Compound; Space group; System; experiment; Functional; Remark; Result
IrK2H6; #225; -; -; DFT (r2SCAN); -; formation energy per atom -0.23 eV per atom
Rb2W2O7; P21/c; -; -; DFT (r2SCAN); -; ε(0) 14.0
Pd4SiTe; #123; -; -; DFT (r2SCAN); -; formation energy per atom -0.45 eV per atom
cesium diiodobromide; #160; -; -; DFT (r2SCAN); -; "mass per unit volume 4.30 g/cc; decomposition energy (negative if stable) 37 meV per atom; energy of cohesion 2.15 eV per atom"
Th2CeO6; #139; -; -; hybrid DFT (HSE06); -; theoretical energy gap 3.39 eV
Cd3Li5; #193; -; -; DFT (r2SCAN); -; "width of the hyperbolic energy window 0.00 eV; C* (CIE L*C*h) 5; L* 93; redness (a*) -1; b* value 5; smallest principal value of ħω_p 4.57 eV"
Cu4KAs; #63; -; -; r2SCAN+rVV10; -; "total solar absorptance of a smooth, flat surface 50 %; negative of the ratio of the real to the imaginary part of the permittivity at 633 nm 0.04; R at 633 nm 49 %"
AlIn2AsSe3; #156; -; -; a calculation of effective masses (r2SCAN on HSE06+D3's structure, without spin-orbit coupling); or more; hole effective mass in the heaviest direction 50 m₀
Bi4Pb3Ba; #123; -; -; r2SCAN+rVV10; -; average volume per atom 32.3 Å³/atom
Pb2TeI2; #166; carriers: electrons; -; PBEsol, with HSE06's band energies; -; "electron mobility along the highest-mobility axis (full matrix elements) 270 cm² V⁻¹ s⁻¹; μ_n (basal plane) 270 cm² V⁻¹ s⁻¹; μ_e ∥ c in a uniaxial crystal 100 cm² V⁻¹ s⁻¹; μ(m*_DOS/m_0)^(3/2) for electrons 32 cm² V⁻¹ s⁻¹; electron momentum scattering time 23 fs; abs(S) at n_e = 10¹⁸ cm⁻³ (same model) 320 μV K⁻¹"
NbYbN2; #166; -; -; the free ion's multiplets; -; 300 K effective moment of the f-block ion in the free-ion limit 4.5 μ_B
CuI; P4/nmm; temperature: 300, bands: hse06, doping: 19; -; Boltzmann transport at a constant relaxation time (r2SCAN's bands fitted to HSE06's, with spin-orbit coupling); -; "Seebeck coefficient at 300 K and a hole concentration of 10¹⁹ cm⁻³ in the constant relaxation time approximation 201 μV K⁻¹; conductivity mass of holes (p = 10¹⁹ cm⁻³, T = 300 K) 0.50 m₀; N_v*K* for 10¹⁹ holes/cm³ at T = 300 K 0.90; p-type power factor maximised over carrier concentration at 300 K for a 10 fs scattering time 2.5 μW/(cm K²); (S²σ)_max for hole doping along the highest-PF axis (CRTA, τ = 10 fs, T = 300 K) 2.8 μW/(cm K²); p-type power factor anisotropy at 300 K (best-axis peak over worst-axis value at the same doping) 1.4"
Y3Ni; Pnma; -; -; DFT (r2SCAN); -; average volume per atom 26.7 Å³/atom
Mg2SrP2; #164; -; -; r2SCAN+rVV10; -; "mass per unit volume 2.86 g/cc; decomposition energy (negative if stable) -130 meV per atom; energy of cohesion 3.69 eV per atom"
In3Ca4Si; #229; -; -; r2SCAN, from the optical spectrum; -; Drude plasma frequency 5.71 eV
PbHg2Br3Cl3; R3; gap: HSE06, wavelength: 589, thickness: 500; -; r2SCAN+rVV10 with independent particles and HSE06's gap, at long wavelengths; -; "independent-particle refractive index in the long-wavelength limit 2.21; Δn(ω→0) in the IPA 0.039"
titanium disulphide; #166; -; TiS2 (C2/m): volume 39.12 Å³/atom (diffraction); vdW-DF3-opt2; -; average volume per atom 20.4 Å³/atom
Cu2SrO2; #141; -; -; DFT (r2SCAN); -; formation energy per atom -1.53 eV per atom
Ba7CaTi8O24; R3m; -; -; r2SCAN+rVV10; -; "mass per unit volume 5.80 g/cc; decomposition energy (negative if stable) 13 meV per atom; energy of cohesion 6.62 eV per atom"
Rb2PtI4; P4/mmm; -; -; r2SCAN+rVV10; -; average volume per atom 43.9 Å³/atom
silver pertechnetate; #141; -; AgTcO4 (I41/a): volume 13.84 Å³/atom (100 K, diffraction); r2SCAN+rVV10; -; average volume per atom 15.0 Å³/atom
SrPt2Si2; I4/mmm; -; -; DFT-PBEsol; -; magnetic moment 0.00 Bohr magnetons per atom
NbRbOCl4; #5; -; -; HSE06+D3; -; magnetic moment 0.00 Bohr magnetons per atom
ZnCsAs; #74; gap: HSE06, wavelength: 589, thickness: 500; -; r2SCAN with independent particles and HSE06's gap, at long wavelengths; -; "independent-particle refractive index in the long-wavelength limit 2.53; Δn(ω→0) in the IPA 0.683"